First-principles data

compound	space group	system	method	result	expt.
MgZn3O2S2	C2	-	HISS	theoretical bandgap 3.6 eV	-
rhombohedral BiBaO3	-	-0.8% uniaxial strain along [0001]	r2SCAN	a-axis lattice constant 6.209 angstrom; unit-cell parameter c 14.84 angstrom; density 7.929 g/cm3; average distance from each atom to its closest neighbor 2.262 angstrom; shortest O–X distance (X in the first shell) 2.125 angstrom; longest O–X distance (X = first-shell neighbor) 2.297 angstrom	unstrained BiBaO3 (R-3): a = 6.179, c = 15.039 Å (diffraction); unstrained BiBaO3 (orthorhombic): density 7.88 g/cm³